DFT results

compound & symmetry & theory & heat of formation [eV atom⁻¹] & expt. \\
\hline
BaCaIn4Se8 & Fddd & HSE06 & -1.15 & - \\
MnP-type PtGe & Pnma & r²SCAN & -0.47 & formation enthalpy = -90.79 kJ/mol (direct synthesis calorimetry) \\
orthorhombic Rh$_{6}$CuIn$_{5}$ & Cmmm & r²SCAN & -0.45 & - \\
Y7NbSi8O28 & P1 & r²SCAN & -3.39 & - \\
Nb3Ge & P42/n & r2SCAN+rVV10 & -0.39 & - \\
monoclinic La$_{24}$BiTi$_{7}$O$_{48}$ & Cm & HSE06 & -3.41 & - \\
monoclinic Y$_{6}$C$_{2}$N & C2/m & r2SCAN+D4 & -0.71 & - \\
tetragonal Cr$_{5}$B$_{3}$ & I4/mcm & r²SCAN & -0.28 & formation enthalpy = -248.9 kJ/mol (tetragonal, 298 K) \\
cubic Zr$_{12}$Sn$_{3}$MoO$_{32}$ & I-43m & r²SCAN & -3.23 & - \\
trigonal BiMg$_{8}$In$_{7}$Se$_{16}$S$_{4}$ & P3m1 & HSE06+D3 & -0.97 & - \\
tetragonal YNbGe & P4/nmm & r2SCAN+rVV10 & -0.77 & - \\
orthorhombic LuCoGa & Pnma & r2SCAN+rVV10 & -0.47 & - \\
AgCuZnSiTe4 & I-4 & r²SCAN & -0.21 & - \\
orthorhombic CuSbSe & Pmn2$_{1}$ & r²SCAN & -0.10 & - \\
KCuO & I4/mmm & r²SCAN & -1.09 & - \\
hexagonal InZr$_{3}$N$_{2}$ & P6$_{3}$/mmc & r²SCAN & -1.45 & - \\